Computed values

Crystal; Symmetry; System; observed; Theory; Result
Sn2GeSi2; R-3m; +0.8% biaxial strain in the (0001) plane; -; PET-MAD-S 1.6 (machine-learned potential); lowest optical phonon at the zone centre (negative if imaginary) 32.45 cm⁻¹
calcite (CCaO3); -; at 16 gigapascals; CCaO3 (R-3c) at ambient pressure: volume = 12.24 Å³/atom (diffraction); PBEsol; volume 10.4 Å³/atom